crystal & space group & case & theory & remark & highest Γ-point phonon frequency [cm-1] & experiment \\
\hline
LiNiO$_{6}$Cl & P312 & - & SevenNet-l3i5 (machine-learned potential) & without LO-TO splitting & 608 & - \\
AgFeC$_{2}$O$_{6}$ & R$\bar{3}$ & -3% strain applied along the [0001] axis & GGA-PBE & not the ground state; without LO-TO splitting & 1326 & - \\
wurtzite SiGe & P6$_{3}$mc & -1.2% strain applied along the [0001] axis & GGA-PBE & without LO-TO splitting & 405 & Si0.5Ge0.5 (diamond-type random alloy, Fd-3m): highest zone-centre phonon 490 cm⁻¹ (film, 300 K, Raman scattering) \\
L10 NiCu & P4/mmm & -1.6% biaxial strain in the (001) plane & GGA-PBEsol & without LO-TO splitting & 290 & - \\
HfZrSe$_{4}$ & - & 2D slab, biaxially strained in plane by +3% & PET-MAD-S 1.6 (machine-learned potential) & without LO-TO splitting & 227 & - \\
HfO2 & P42/nmc & - & LDA & without LO-TO splitting & 678 & HfO2 (monoclinic, P21/c): highest zone-centre phonon 774 cm⁻¹ (highest Raman-active mode, Raman spectroscopy) \\
HfZrO$_{4}$ (HZO) & P$\bar{4}$m2 & (001) biaxial strain, ε$_{∥}$ = +2%, ε$_{⊥}$ = 0 & GGA-PBEsol & without LO-TO splitting & 630 & - \\
ReMoWSe9 & P3m1 & - & GGA-PBE & without LO-TO splitting & 276 & - \\